Within PBEsol, an ultrathin sheet of W<sub>2</sub>Se<sub>3</sub>S (biaxial in-plane strain ε = +2%) is found to have a calculated energy band gap of 1.49 eV.

Within PBEsol, cubic thorium oxide (sheared by +3.6% between the [001] and [110] axes) is found to have a calculated energy band gap of 4.38 eV. Measurements on unstrained ThO2 (fluorite (cubic), Fm-3m) find a band gap of 5.4 eV (single crystal, spectroscopic ellipsometry).

Within PET-MAD-S 1.6 (machine-learned potential), InAl<sub>2</sub>Sb<sub>3</sub> (P3m1) is found to have a volume of 31.2 Å³/atom.

InGaAlP<sub>3</sub> (Cm) was studied in PBEsol, where its mass density equals 3.858 g/cc, its mean NN distance equals 2.386 Å, its lattice parameter a equals 13.11 Å, its b-axis length equals 3.948 Å, its c equals 5.599 Å and its angle β between the conventional lattice vectors a and c equals 115.3 °.

Within PBEsol, an ultrathin sheet of W<sub>2</sub>MoS<sub>6</sub> is found to have an average electron effective mass of 0.40 m_e.

W<sub>2</sub>NbSi<sub>6</sub> (Fmmm) was studied in SevenNet-0 (machine-learned potential), where its ΔH<sub>f</sub> equals -0.42 eV per atom.

orthorhombic AlAs$_2$CaLi (Pmmm, orthorhombic) was studied in PBE, where its density of states N(E) averaged over approximately E<sub>F</sub> ± 0.2 eV equals 0.457 states/eV per atom.

Si<sub>3</sub>C<sub>5</sub> (P-43m) was studied in PBE (remark: without LO-TO splitting), where its highest phonon wavenumber at q = 0 (without LO–TO splitting) equals 889 cm^-1.

Within SevenNet-l3i5+D3(BJ) (machine-learned potential), Mg2TiSiO6 (R3) is found to have a lowest ω<sub>opt</sub>(Γ) (< 0 if imaginary) of 230.7 cm^-1.

silicon dioxide (SiO<sub>2</sub>) (I4<sub>1</sub>/amd) was studied in WC, where its ΔH<sub>f</sub> equals -2.76 eV per atom. In experiments on SiO2 (phase not stated), the formation enthalpy is -910.9 kJ/mol (298 K).

Within r2SCAN, wurtzite indium(III) antimonide is found to have a bulk modulus B<sub>0</sub> of 41 GPa. As measured, InSb (zincblende, F-43m) has a bulk modulus of 47 GPa.

calcium cyanamide (CaCN<sub>2</sub>) (R-3m) was studied in GW (G0W0 from PBE), where its calculated energy band gap equals 5.46 eV.

tantalum(V) oxide (Ta<sub>2</sub>O<sub>5</sub>) (Cmmm) was studied in r2SCAN (remark: doubtful: it includes the strain energy of another functional's geometry), where its ΔH<sub>f</sub> equals -3.10 eV per atom. When Ta2O5 (phase not stated) is measured, the formation enthalpy is -486 kcal/mol (298 K).

CsAg<sub>3</sub>S<sub>2</sub> (C2/m) was studied in PBEsol, where its lowest ω<sub>opt</sub>(Γ) (< 0 if imaginary) equals 37.16 cm^-1.

NbAg (P4/mmm) (biaxially strained by -3% in the (001) plane) was studied in LAK, where its density of states N(E) averaged over approximately E<sub>F</sub> ± 0.2 eV equals 0.743 states/eV per atom and its average Fermi velocity equals 6.245 10⁵ m/s.

ScIn<sub>2</sub>GaN<sub>4</sub> (Cmmm) (biaxially strained by +1.2% in the (001) plane) was studied in CHGNet 0.3.0+D3(BJ) (machine-learned potential), where its strain energy equals 1.615 meV/atom and its mean in-plane stress (negative in compression) equals 1.850 GPa.

Within PBEsol, cubic perovskite cesium magnesium fluoride (biaxially strained by +2.4% in the (001) plane) is found to have a static k value of 8.8.

Within PBE, PbGeTi<sub>2</sub>O<sub>6</sub> (P4/mmm) is found to have a harmonic average of the effective mass of holes over crystal directions of 0.424 m_e.

Within PBE, PtCuCo (F-43m) is found to have a volume of 15.0 Å³/atom.

Within PBE+D3(BJ), Zr<sub>4</sub>S<sub>5</sub>SeTe<sub>2</sub> (P3m1) (2 GPa) is found to have a lattice parameter a of 3.590 Å, a mass density of 5.305 g/cc and a mean NN distance of 2.616 Å.

Nb<sub>4</sub>FeSi (P4/mcc) was studied in PBE, where its density of states N(E) averaged over approximately E<sub>F</sub> ± 0.4 eV equals 1.047 states/eV per atom.

Ga<sub>2</sub>Al<sub>3</sub>PSb<sub>4</sub> (R3m) (biaxially strained by +1% in the (0001) plane) was studied in r2SCAN, where its strain energy equals 2.152 meV/atom and its mean in-plane stress (negative in compression) equals 1.274 GPa.

SnGeO<sub>4</sub> (P2/c) (biaxially strained by -3.6% in the (100) plane) was studied in rigid-ion Morse (force field), where its volume equals 10.1 Å³/atom.

Within PBEsol, GaAl<sub>3</sub>O<sub>6</sub> (Cm) (biaxially strained by -1.5% in the (001) plane) (remark: doubtful) is found to have a harmonic average of the effective mass of holes over crystal directions of 2.857 m_e.